At the hybrid DFT (HSE06) level, a neutral V_O center (4-fold site) in Bi2FeLaO6 (R3, #146) (30-atom supercell) (remark: doubtful) shows a theoretical width of the largest electronic gap close to EF of 1.009 eV.
At the LAK level, a neutral H interstitial in rutile TiO2 (P42/mnm) (24-atom cell, O-rich) (remark: doubtful: it includes the strain energy of another functional's geometry) shows a formation enthalpy of 0.88 eV.
According to HSE06@PBE, a two-dimensional crystal of Al2GaInSe3Te (Cm, #8) (4L) (remark: doubtful) has an ionization energy of 5.91 eV.
According to SevenNet-l3i5 (machine-learned potential), rhombohedral barium titanium oxide has a cell volume per atom of 13.6 Å³/atom. In experiments on BaTiO3 (R3m), the volume is 12.83 Å³/atom (diffraction).